{"compound": "EuIr₃Pb₆", "space_group": "No. 63", "method": "PBE+U", "maximum local spin moment [Bohr magnetons]": 6.770}
{"compound": "MnSe", "space_group": "R-3m", "method": "r²SCAN", "maximum local spin moment [Bohr magnetons]": 4.299}
{"compound": "Li₄Co₃NiO₈", "space_group": "No. 166", "method": "PBEsol", "remark": "doubtful", "maximum local spin moment [Bohr magnetons]": 0.822}
{"compound": "In2Al2V2O9", "space_group": "Pbam", "method": "r²SCAN", "maximum local spin moment [Bohr magnetons]": 1.020}
{"compound": "KCrSe₂", "space_group": "No. 166", "system": "+1% biaxial strain in the (0001) plane", "method": "PBE", "maximum local spin moment [Bohr magnetons]": 3.053, "energy relative to the unstrained structure [meV atom⁻¹]": 1.336, "average in-plane stress (tensile positive) [GPa]": 0.934}
{"compound": "MnNBr", "space_group": "No. 187", "system": "at 2 GPa", "method": "rVV10", "remark": "not the ground state", "maximum local spin moment [Bohr magnetons]": 4.289}
{"compound": "NaMn7O7F", "space_group": "P3m1", "method": "r²SCAN", "remark": "not the ground state", "maximum local spin moment [Bohr magnetons]": 4.530}
{"compound": "Ba₂Mn₇F₁₈", "space_group": "No. 2", "method": "r²SCAN", "maximum local spin moment [Bohr magnetons]": 4.620}
{"compound": "strontium manganite", "space_group": "No. 221", "method": "r²SCAN", "remark": "not the ground state", "maximum local spin moment [Bohr magnetons]": 2.707, "measured": "ordered moment = 2.6 μB (for Mn, 77 K, neutron diffraction)"}
{"compound": "CeRuPO", "space_group": "No. 129", "method": "LDA", "maximum local spin moment [Bohr magnetons]": 0.422}
{"compound": "ScLaBiFeO₆", "space_group": "No. 146", "system": "-0.75% uniaxial strain along [0001]", "method": "PBEsol", "remark": "not the ground state", "maximum local spin moment [Bohr magnetons]": 3.673, "energy relative to the unstrained structure [meV atom⁻¹]": 0.259, "uniaxial tensile stress (negative in compression) [GPa]": -0.808}
{"compound": "TiBrCl", "space_group": "No. 129", "method": "HSE06", "maximum local spin moment [Bohr magnetons]": 1.744}
{"compound": "Os₉Fe₃B₅", "space_group": "No. 38", "method": "PBE", "maximum local spin moment [Bohr magnetons]": 2.480}
{"compound": "Mg₂Ag₃VO₆", "space_group": "No. 70", "method": "PBE+U", "maximum local spin moment [Bohr magnetons]": 0.000}
{"compound": "Mn₅InO₇", "space_group": "No. 194", "method": "PBE+U", "maximum local spin moment [Bohr magnetons]": 4.570}
{"compound": "beta-manganese dioxide", "space_group": "No. 136", "method": "r²SCAN", "maximum local spin moment [Bohr magnetons]": 2.680, "measured": "ordered moment = 2.34 μB (rutile, for Mn, neutron scattering)"}